Q: What does PBE+D3 give for 2H-GaAgO$_2$ [P6$_3$/mmc, no. 194] (remark: doubtful)?
A: The harmonic mean of the directional hole effective masses is 1.479 m0.

Task: estimate the EAM (force field) result for Al$_2$WTi [I4/mmm, no. 139].
Answer: average volume per atom 17.3 Å3/atom

Q: What does r2SCAN give for Nb$_2$Hf$_3$O$_{10}$ [I4/mmm, no. 139]?
A: The average volume per atom is 10.5 Å3/atom.

Task: estimate the HSE06@PBE result for Cs$_6$Se$_2$ICl [P$\bar{6}$m2, no. 187].
Answer: theoretical lowest direct bandgap 2.599 eV

Task: estimate the PBE result for β-AlNi (uniaxial strain ε = -1% along [111]).
Answer: lattice parameter along the a axis 2.886 Å, ρ 5.918 g/cm^3, average distance from each atom to its closest neighbor 2.479 Å, minimum first-shell coordination distance d$_{min}$ of Al 2.479 Å, longest Al–X distance (X = first-shell neighbor) 2.506 Å and mean lateral strain ε$_{lat}$ 0.198 %
Experimentally, unstrained AlNi (B2, Pm-3m) has a = 2.882 Å. Experimentally, unstrained AlNi (Pm-3m) has a density of 5.86 g/cm³.

Q: What does r2SCAN give for In2GaAlO6 [R3] (remark: doubtful)?
A: The harmonic mean of the directional hole effective masses is 1.900 m0.

Task: estimate the PBE result for AlSb [Pmmn, no. 59] ((100) biaxial strain, ε = -0.8%).
Answer: average volume per atom 23.6 Å3/atom
When unstrained AlSb (F-43m) is measured, the volume is 28.86 Å³/atom (diffraction).

Q: What does PBEsol give for W$_2$MoTa [Pmmm, no. 47]?
A: The formation energy per atom is -0.11 eV atom⁻¹.

Task: estimate the PBEsol result for an atomically thin sheet of WS$_2$.
Answer: frequency of the lowest Γ-point optical mode (negative values denote imaginary frequencies) 295.2 cm-1

Q: What does PBEsol give for BaSrZr2O6 [Amm2]?
A: The average volume per atom is 14.4 Å3/atom.

Q: What does HSE06 give for a sheet of GeBiSbTe4 (+1% uniaxial strain in its plane, at right angles to a shortest lattice vector) (remark: doubtful)?
A: The valence band maximum below the vacuum level is 5.50 eV.

Q: What does r2SCAN give for Sn$_3$TeSe$_3$S$_2$ [R3, no. 146]?
A: The harmonic mean of the directional hole effective masses is 1.006 m0.